compound, symmetry, case, functional, remark, result, expt.
HfSnO₄, Pmn2₁, "La-on-Hf substitution (La_Hf), site fraction 1/4", DFT (r2SCAN), "doubtful: the moment doesn't fit the electron count, so bands are partly filled on this k-mesh", net spin moment of the cell 0.599 μB; largest spin moment on one atom 0.104 μB, -
WRh₂Al, P4/mmm, -, hybrid DFT (HSE06), -, elastic constant C33 434.4 GPa; elastic constant C44 182.8 GPa; Poisson's ratio (Hill average) 0.254; longitudinal speed of sound in a polycrystal 6.226 km/s; transverse speed of sound in a polycrystal 3.573 km/s; elastic Debye temperature 493.7 K, -
MnRuBi₂P₂, Pm, -, MACE-MPA-0 (machine-learned potential), -, transverse speed of sound in a polycrystal 1.892 km/s; elastic Debye temperature 229.3 K, -
Y₃ZrAs₄, Cmmm, "Zn-on-As substitution (Zn_As) (next to 4 Y and 2 Zr), site fraction 1/16", PET-MAD-S 1.6 (machine-learned potential), -, substitution energy 3.37 eV, -
4H-silver monoiodide, -, "ultrathin sheet, 2-layer", HSE06+D3, -, electron effective mass 0.31 m_e, -
ZrHg, P4/mmm, -, MACE-MPA-0 (machine-learned potential), -, volume 21.5 Å³/atom, volume = 20.65 Å³/atom (diffraction)
Ba2SrSb2, P-3m1, "(10-11) surface, 12.3 Å film", DFT (r2SCAN), -, surface energy 0.43 J/m2, -
YSeS, P1, -, M06-SX, -, volume 24.9 Å³/atom, -
RaPtBr₃Cl₃, Cm, -, DFT-PBEsol, doubtful, electron effective mass 0.44 m_e, -
BaIn₂Te₄(101) slab, P4/nbm, 8.1 Å slab, hybrid DFT (HSE06), -, electron affinity 3.78 eV, -
RuPt, P4/mmm, -, vdW-DF-cx, -, volume 14.3 Å³/atom, -
bismoclite (bismuthyl chloride), -, "ultrathin sheet, 1-layer-thick film", rev-vdW-DF2, -, calculated band gap 2.75 eV, bulk BiOCl (P4/nmm): band gap = 3.22 eV
MnCo₂Sn, Fm3̄m, "As-on-Co substitution (As_Co), site fraction 1/16", PBEsol+DMFT, -, largest lasting moment of a d shell in the paramagnet 3.597 μB; largest instantaneous moment of a d shell 3.739 μB, -
TaRu₃Ge₂, P4/mmm, -, DFT-PBEsol, without LO-TO splitting, highest zone-center phonon 263 cm-1, -
TiIr₅, Cmmm, -, DFT (r2SCAN), -, density of states within about 0.4 eV of the Fermi level 0.771 states/eV per atom, -
TiTaC₂, I4₁/amd, "O-on-C substitution (O_C), site fraction 1/16", optB88-vdW, -, density of states within about 0.4 eV of the Fermi level 0.286 states/eV per atom, -
Sr₂CuSi(112̄0) slab, R3m, 4.2 Å slab, r2SCAN+SOC, doubtful: it includes the strain energy of another functional's geometry, surface energy 0.70 J/m2, -
Ba₂CaMg₃, P4/mmm, -, DFT (r2SCAN), -, lattice constant a 4.219 Å; lattice constant c 12.88 Å, -
Cs₃Ag₃AsP, R3m, -, PET-OMat-S+D3(BJ) (machine-learned potential), -, transverse speed of sound in a polycrystal 1.039 km/s; elastic Debye temperature 110.0 K, -
Ag₂BiSbF₈, I4/mmm, -, SCAN, doubtful: it includes the strain energy of another functional's geometry, formation energy -1.94 eV/atom, -
Sc4CoCu3, P4/mmm, "(110) surface, 11.2 Å film", HISS, doubtful, work function 3.62 eV, -
V₁₂AuGa₃, Pmmm, "neutral Ga monovacancy (v_Ga) (site 2 of 2), 32-atom supercell, referenced to the pure elements", BEEF-vdW, doubtful: it includes the strain energy of another functional's geometry, formation energy 3.57 eV, -
HfSbTe₄, C2/m, "ultrathin sheet, 2-layer", optB86b-vdW, -, work function 5.34 eV, -
Sr3CaIrO6, R-3c, "P substituting for O, 1 in 24", r2SCAN+D3(BJ), -, net spin moment of the cell 3 μB; largest spin moment on one atom 0.572 μB, -